crystal	symmetry	system	method	remark	result	experiment
marcasite iron ditelluride	-	(001) surface, d_slab = 7.8 Å	PBE	doubtful	theoretical band gap 0.00 eV	bulk FeTe2 (Pnnm): band gap = 0.92 eV (thermal gap)
GeSi3	Amm2	neutral V_Si center (next to 1 Ge and 3 Si), biaxial ε∥ = +0.75% on (11-20), 32 atoms/cell	HSE06@PBE	-	theoretical widest gap near the Fermi level 0.952 eV; theoretical gap between filled and empty levels 0.952 eV	-
AsNbO10SbTa	Amm2	-	LDA	-	hole mass (harmonic mean over directions) 1.721 m_e	-
CdHg2Mg3Te8Zn2	C2	-	GLLB-SC	-	electron effective mass 0.12 electron masses	-
AuPt3	Cmmm	-	PBEsol	-	lattice constant a 5.588 Å; lattice constant b 7.934 Å; lattice constant c 2.789 Å	-
GeSnTe2	-	2D sheet	PBEsol	doubtful	ionization energy 3.97 eV	-
Al5In3P8	Cm	-	LDA	-	theoretical widest gap near the Fermi level 1.401 eV; theoretical gap between filled and empty levels 1.401 eV	-
InO7Si2Y	C2	-	optB88-vdW	-	formation energy -2.90 eV per atom	-
cuprite (dicopper oxide)	-	-	revPBE	-	theoretical band gap 0.60 eV	band gap = 2.17 eV
Mo3S4Te4V	Pm	-	r2SCAN+D3(BJ)	-	mean distance from Te to its 3 nearest neighbours 2.747 Å; mean distance from S to its 3 nearest neighbours 2.417 Å	-
rock-salt titanium monocarbide	-	-	GFN1-xTB (tight binding)	-	longitudinal speed of sound in a polycrystal 9.525 km/s; transverse speed of sound in a polycrystal 5.263 km/s; elastic Debye temperature 815.9 K	longitudinal speed of sound = 10.09 km/s (ceramic, 96% dense, pulse-echo ultrasonic), transverse speed of sound = 6.1 km/s (ceramic, 96% dense, pulse-echo ultrasonic), Debye temperature = 841 K
CdMgTe2	R3m	(11-20) surface, d_slab = 4.6 Å	HSE06	-	ionization energy 6.20 eV	-
Cu2TeSe	P-6m2	(11-20) surface, 4.1 Å film	PBE	-	work function 5.00 eV	-
Pt	Fm-3m	-	r²SCAN	doubtful	density of states within about 0.4 eV of the Fermi level 1.454 states/eV per atom	-
BiSbSe3	R3m	2D sheet, layer number N = 1	HSE06	-	theoretical band gap 1.21 eV	-
orthorhombic thallous iodide	-	2D sheet, 2-layer	rev-vdW-DF2	-	theoretical band gap 2.29 eV	bulk TlI (Cmcm): band gap = 2.8 eV
Ir3Li	Imm2	(100) surface, d_slab = 5.3 Å	optB88-vdW	-	density of states within about 0.2 eV of the Fermi level 0.978 states/eV per atom	-
wurtzite InAs	P63mc	(10-10) surface, 11.2 Å film	PBE	-	theoretical smallest direct gap 0.603 eV	InAs (wurtzite, P63mc): band gap = 0.44 eV (nanostructure, 300 K, polarized photocurrent spectroscopy)
CHfN2Ti2	Imm2	-	SevenNet-0 (machine-learned potential)	-	shear modulus (Hill average) 136.3 GPa; Young's modulus (Hill average) 348.9 GPa; Poisson's ratio (Hill average) 0.280; longitudinal speed of sound in a polycrystal 7.371 km/s; transverse speed of sound in a polycrystal 4.075 km/s; elastic Debye temperature 615.4 K	-
Bi2S3	R-3m	Sb substituting for S (3-fold site), 4.76% Sb	LDA	doubtful	net spin moment of the cell 0.304 μB; largest spin moment on one atom 0.071 μB	-
titanium(IV) pyrophosphate	Pa-3	-	PBEsol	-	formation energy -2.56 eV per atom	-
indium bismuthide	P4/nmm	(100) surface, d_slab = 9.8 Å	LDA	doubtful	density of states within about 0.2 eV of the Fermi level 0.367 states/eV per atom	-
Cu2NbRu5Ta6	Pm	neutral V_Ru center (site 1 of 5), simulation box of 28 atoms	r²SCAN	-	density of states within about 0.4 eV of the Fermi level 0.578 states/eV per atom	-
GeSiSn2	R3m	-	r2SCAN+D3(BJ)	doubtful: the gap is so narrow that the bands may be inverted	hole mass (harmonic mean over directions) 0.045 m_e	-